DFT results

3R-lithium titanium disulfide (R$\bar{3}$m, No. 166) by mTASK -> D(E) averaged from about 0.4 eV below to about 0.4 eV above E$_{F}$ 0.481 states/eV per atom
W2N (P63/mmc), neutral N vacancy, 24-atom cell by PBEsol -> D(E) averaged from about 0.4 eV below to about 0.4 eV above E$_{F}$ 0.677 states/eV per atom
trigonal HfSnPtS$_{6}$ (P3m1, No. 156), neutral Pt antisite on the Sn site (Pt$_{Sn}$), 36-atom cell by N12-SX -> computed widest gap in the density of states around E$_{F}$ 1.642 eV, computed HOMO-LUMO gap 1.642 eV
tetragonal Sc$_{2}$HfIn$_{3}$(101) slab (P4/mmm, No. 123), 9.2 Å film by r2SCAN+D3(BJ)-ATM -> WF 3.62 eV
tetragonal ScZrRuGa(110) slab (P4mm, No. 99), 4.6 Å film by rev-vdW-DF2 (remark: doubtful: it includes the strain energy of another functional's geometry) -> γ$_{surf}$ 1.76 J/m²
monoclinic Zn$_{3}$GaAlN$_{4}$ (Cc, No. 9), neutral Zn antisite on the Ga site (Zn$_{Ga}$), 36-atom cell by PBEsol (remark: doubtful: the moment doesn't fit the electron count, so bands are partly filled on this k-mesh) -> net spin magnetization integrated over the cell 0.773 μ_B, largest local spin magnetic moment μ$_{spin}$ 0.177 μ_B
SrLu2O4 (Fddd), Ba substituting for Sr, 1 in 4 by HSE06 -> computed widest gap in the density of states around E$_{F}$ 4.708 eV, computed HOMO-LUMO gap 4.708 eV
tetragonal Mn$_{2}$CuGe (P4/mmm, No. 123), neutral Cu vacancy (V$_{Cu}$), 32-atom cell, from the pure elements by r2SCAN -> defect formation energy 0.82 eV
Ba6Sr2Pd (Fm-3m) by r2SCAN -> lattice parameter a 12.84 Å
CsKPtTe2 (Imm2) by r2SCAN -> shear modulus (VRH average) 7.11 GPa, E$_{VRH}$ 19.38 GPa, Poisson's ratio (Hill) 0.364, polycrystalline longitudinal elastic wave velocity v$_{l}$ 2.412 km/s, shear sound speed (polycrystalline) 1.117 km/s, Θ$_{D}$ (elastic) 113.1 K
monoclinic ordered CoSn$_{0.5}$Ge$_{0.5}$(001) slab (P2$_{1}$/c, No. 14), 13.4 Å film by HISS -> WF 4.80 eV
triclinic silica (SiO$_{2}$) (P1, No. 1), neutral C interstitial defect (C$_{i}$), 24-atom cell, O-rich by PBEsol -> defect formation energy 4.12 eV
tetragonal Pd$_{3}$CuGa$_{2}$(110) slab (P4/mmm, No. 123), 6.6 Å film by r2SCAN+SOC (remark: doubtful) -> D(E) averaged from about 0.2 eV below to about 0.2 eV above E$_{F}$ 0.234 states/eV per atom
orthorhombic ordered K$_{2}$CuAs$_{0.5}$Sb$_{0.5}$ (Amm2, No. 38), substitutional C impurity at the As site (C$_{As}$), 1 in 4 by HSE06 (remark: doubtful) -> computed widest gap in the density of states around E$_{F}$ 0.992 eV
cubic NaCaP(110) slab (F$\bar{4}$3m, No. 216), 4.7 Å film by PBEsol -> electron affinity (EA) 2.42 eV
orthorhombic VW$_{2}$GeSi$_{5}$ (Fmm2, No. 42) by SG4 -> D(E) averaged from about 0.2 eV below to about 0.2 eV above E$_{F}$ 0.325 states/eV per atom
YNiP2 (I-4m2), Se substituting for P, 1 in 18 by LDA -> D(E) averaged from about 0.4 eV below to about 0.4 eV above E$_{F}$ 0.320 states/eV per atom
tetragonal In$_{2}$SbSe (P4/mmm, No. 123), substitutional Sn impurity at the In site (Sn$_{In}$) (next to 2 Sb and 4 Se), 1 in 16 by PBEsol (remark: doubtful) -> substitution energy E$_{sub}$ 0.00 eV
trigonal HfRhGe (P31m, No. 157) by r2SCAN -> lattice parameter a 6.574 Å, lattice constant c 3.920 Å
tetragonal RaMnSbF(100) slab (P4/nmm, No. 129), 6.7 Å film by HSE06 (remark: not the ground state; doubtful: it includes the strain energy of another functional's geometry) -> γ$_{surf}$ 0.84 J/m²
trirutile WV$_{2}$O$_{6}$(100) slab, 9.3 Å film by HSE06 (remark: doubtful: the result may owe much to the strain of another method's geometry) -> computed energy gap 0.78 eV
tetragonal CaZr$_{2}$Pd$_{9}$ (P4/mmm, No. 123) by r2SCAN -> lattice parameter a 4.018 Å, lattice constant c 12.15 Å
trigonal HfSnS$_{2}$Te$_{2}$ (P3m1, No. 156), neutral Sn vacancy (V$_{Sn}$) (next to 6 S), 36-atom cell by rev-vdW-DF2 -> D(E) averaged from about 0.4 eV below to about 0.4 eV above E$_{F}$ 0.616 states/eV per atom
ordered Hf$_{0.5}$Zr$_{0.5}$SSe, nanosheet by r2SCAN -> lattice parameter a 3.734 Å, lattice constant b 12.92 Å, distance between the outermost atomic planes 3.021 Å
monoclinic MgMnF$_{4}$(010) slab (C2/c, No. 15), 10.8 Å film by r2SCAN -> largest local spin magnetic moment μ$_{spin}$ 4.418 μ_B
monoclinic Ba$_{3}$Pt$_{7}$B$_{2}$ (C2/m, No. 12), neutral Pt vacancy (V$_{Pt}$) (13-fold site), 36-atom cell by HSE06 -> D(E) averaged from about 0.4 eV below to about 0.4 eV above E$_{F}$ 0.235 states/eV per atom
HfN (P63/mmc), (10-10) surface, 5.4 Å film by r2SCAN -> γ$_{surf}$ 2.09 J/m²
InAl2P3 (Cc), (010) surface, 5.9 Å film by r2SCAN+D4 -> ionization potential 5.64 eV
tetragonal La$_{2}$Ni$_{2}$In(100) slab (P4/mbm, No. 127), 11.3 Å film by PBEsol -> computed energy gap 0.00 eV; vs expt.: bulk La2Ni2In (P4/mbm): band gap 0 eV (a metal, no gap)
Zr$_{3}$TaSe$_{8}$, substitutional P impurity at the Se site (P$_{Se}$) (site 4 of 4) in a sheet, 12.5% P by r2SCAN (remark: doubtful) -> WF 5.76 eV
orthorhombic PtSiS(100) slab (Pca2$_{1}$, No. 29), 8.6 Å film by EV93 -> electron affinity (EA) 4.24 eV
rhombohedral Ti$_{2}$Pt$_{3}$Zn$_{2}$(0001) slab (R$\bar{3}$m, No. 166), 19.9 Å film by optPBE-vdW -> γ$_{surf}$ 0.87 J/m²